First-principles data

formula & space group & case & measured & functional & remark & ρ(300 K) [μΩ·cm] \\
\hline
alpha-Ti & - & (0001)-plane biaxial strain: -1.5% & unstrained Ti (α, hcp, P63/mmc): resistivity 42 μΩ cm (293 K) & r²SCAN & - & 42.6 \\
Ta-Nb-Mo compound TaNbMo2 & Fm-3m & - & - & r²SCAN & - & 4.6 \\
HfMo2 & Fd-3m & - & - & GGA-PBEsol & - & 12.1 \\
CsCl-type YZn & - & biaxially strained by +2% in the (001) plane, cell otherwise fixed & unstrained YZn (β' (ordered beta-brass type), Pm-3m): resistivity 30 μΩ cm (single crystal, 298 K, approximate value) & r²SCAN & - & 38.6 \\
body-centered cubic Mo & - & biaxially strained by +1.6% in the (001) plane, cell otherwise fixed & unstrained Mo (Im-3m): resistivity 5.17 μΩ cm (273 K) & r²SCAN & - & 6.2 \\
rock-salt ZrC & Fm-3m & under an applied pressure of 6 GPa & ZrC (cubic (A1), Fm-3m) at ambient pressure: resistivity 42 μΩ cm & r²SCAN & - & 16.3 \\
TiNbB & P3m1 & - & - & r²SCAN & - & 36.8 \\
calcium palladium silicide (CaPd2Si2) & I4/mmm & - & - & GGA-PBEsol & - & 18.6 \\
delafossite PtCoO2 & - & biaxially strained by +4.5% in the (0001) plane, cell otherwise fixed & unstrained PtCoO2 (delafossite 3R, R-3m): resistivity 1.8 μΩ cm (single crystal, in the basal plane, 295 K, electrical transport) & GGA-PBEsol & doubtful & 5.8 \\
Ta-Nb compound TaNb & Pm-3m & - & Nb0.5Ta0.5 (alloy, Im-3m): resistivity 16.66 μΩ cm (300 K, drawn wire) & r²SCAN & - & 16.4 \\
hafnium niobium boride (HfNbB2) & R-3m & - & - & GGA-PBEsol & - & 8.2 \\
hexagonal close-packed Zn & - & (0001)-plane biaxial strain: -1.2% & unstrained Zn (cph, P63/mmc): resistivity 5.9 μΩ cm & r²SCAN & - & 5.2 \\
AlB2-type NbB2 & P6/mmm & - & resistivity 12 μΩ cm (293 K) & GGA-PBEsol & doubtful & 8.6 \\
titanium zirconium nitride (TiZrN2) & P-6m2 & constrained to the HfZrN2 lattice & - & GGA-PBEsol & - & 26.6 \\
hcp Re & P63/mmc & +2.4% biaxial strain in the (0001) plane & unstrained Re (P63/mmc): resistivity 19.2 μΩ cm & GGA-PBEsol & - & 21.1 \\
Ni-Ag-Ir compound NiAgIr2 & P4/mmm & - & - & GGA-PBEsol & - & 14.1 \\